## Ni2AgAl4 (R-3m)
hybrid DFT (HSE06) results
electronic density of states near the Fermi level (within about 0.2 eV): 0.341 states/eV per atom

## Cr2Ge2Th (I4/mmm), at 5 GPa
DFT (r2SCAN) results
calculated band gap: 0.00 eV

## Ni5PdSi3 (Amm2)
GFN1-xTB (tight binding) results
mean atomic volume: 13.2 Å³ per atom

## Mo3Cr2 (P4/mmm), -1.2% uniaxial strain along [001]
DFT (r2SCAN) results
mean lateral strain ε_lat: 0.307 %

## Bi2CdGa (Fm-3m)
rMS-RPBEl results
ΔE_f: 0.12 eV/atom

## ScTaCoSi2 (C2/m), +2% biaxial strain in the (010) plane, other dimensions held
MACE-MPA-0 (machine-learned potential) results
E_strained − E_unstrained: 14.54 meV/atom
mean in-plane stress σ_∥ (positive = tensile): 7.439 GPa

## C5H11NO5 (Cc), at 6 GPa
rVV10 results
mean atomic volume: 6.9 Å³ per atom
observed: C5H11NO5 (Cc) at ambient pressure: volume 8.36 Å³/atom (122 K, diffraction)

## Co7Fe2Pt3 (Cm)
vdW-DF2 results
electronic density of states near the Fermi level (within about 0.4 eV): 0.990 states/eV per atom
spin polarization around the Fermi energy: -55.90 %
largest local spin magnetic moment μ_spin: 2.714 Bohr magnetons